Computed values

zincblende BiGa(110) slab in #216, t_film = 9.0 Å by DFT-r2SCAN => calculated Eg (direct) 0.384 eV
beta-GaS, two-dimensional crystal, 3 monolayers by PBE0@PBE => calculated Eg (direct) 3.589 eV; vs measured: bulk GaS (hexagonal layered, P63/mmc): smallest direct gap 3.1 eV
CuPt-ordered GaP₀.₅As₀.₅(112̄0) slab, t_film = 3.9 Å by PBE0@PBE => calculated Eg (direct) 3.271 eV; vs measured: GaP0.5As0.5 (alloy, F-43m): smallest direct gap 2.04 eV (polycrystal, 1e+17 carriers per cm³, 300 K, electroreflectance)
CaHF(110) slab in #216, t_film = 7.7 Å by DFT-PBEsol => calculated Eg (direct) 4.273 eV
Cd2SeTe in Pmn21 by PBE0@PBE => calculated Eg (direct) 1.746 eV
GaAs by HSE03 => calculated Eg (direct) 1.112 eV; vs measured: band gap 1.43 eV (zincblende)
PbMgSeTe(112̄0) slab in #160, t_film = 4.3 Å by HSE06@PBE => calculated Eg (direct) 2.866 eV
ferroelectric LiNbO3 in R3c, (11-20) surface, 7.8 Å film by DFT-r2SCAN => calculated Eg (direct) 3.367 eV; vs measured: bulk LiNbO3 (R3c): smallest direct gap 4.0 eV (single crystal, 298 K, direct transition)
rocksalt SnTe(001) slab in #225, t_film = 12.6 Å by HSEsol => calculated Eg (direct) 0.583 eV; vs measured: bulk SnTe (NaCl type, Fm-3m): band gap 0.18 eV (300 K)
Al₂GaAs₂P in #156 by DFT-r2SCAN => calculated Eg (direct) 1.873 eV
PbSe, slab cut parallel to the (001) plane, approximately 9 Å thick, with Ge on the outermost Pb sites by HSE06@PBE => calculated Eg (direct) 1.085 eV
zircon-type LuVO4 in I41/amd, (110) surface, 9.9 Å film by DFT-HSE06 => calculated Eg (direct) 4.213 eV; vs measured: bulk LuVO4 (I41/amd): band gap 3.8 eV (single crystal)
ordered In₀.₅Ga₀.₅P(100) slab in #31, t_film = 4.0 Å by HSE06@PBE => calculated Eg (direct) 2.728 eV; vs measured: bulk In0.5Ga0.5P (alloy, F-43m): band gap 1.9 eV (298 K, direct, random alloy (disordered Ga/In))
β-PbO, two-dimensional crystal, 2 monolayers by GLLB-SC => calculated Eg (direct) 4.509 eV; vs measured: bulk PbO (P4/nmm): smallest direct gap 2.84 eV (300 K, optical absorption)
ordered Mg₀.₅Zn₀.₅Se(112̄0) slab in #156, t_film = 8.3 Å by DFT-PBEsol => calculated Eg (direct) 2.293 eV
Sb2Te3 in Pnma, sheet, 2 layers by r2SCAN+D3(BJ) => calculated Eg (direct) 0.753 eV
beta-Ge3N4 in P63/m, (0001) surface, 4.7 Å film by HSE06@PBE => calculated Eg (direct) 1.276 eV
GaP(110) slab, t_film = 11.7 Å by PBE0@PBE => calculated Eg (direct) 3.160 eV; vs measured: bulk GaP (F-43m): smallest direct gap 2.78 eV (E0 end point of the alloy series)
PdLi₂H₄(101) slab in #139, t_film = 11.0 Å by DFT (LDA) => calculated Eg (direct) 1.709 eV
β-Si₃N₄(0001) slab, t_film = 7.3 Å by HSE06@PBE => calculated Eg (direct) 3.346 eV; vs measured: bulk Si3N4 (Fd-3m): band gap 4.85 eV (powder, soft X-ray emission and absorption)
PbCdS2 in R-3m by PBE0@PBE => calculated Eg (direct) 2.220 eV
CoIn₂Na₃O₆(010) slab in #12, t_film = 4.7 Å by DFT-r2SCAN => calculated Eg (direct) 0.944 eV
ordered CdS₀.₅Se₀.₅(112̄0) slab in #156, t_film = 4.3 Å by HSE06@PBE => calculated Eg (direct) 3.078 eV
HfLi₂N₂(101̄1) slab in #164, t_film = 10.0 Å by PBE0@PBE => calculated Eg (direct) 3.044 eV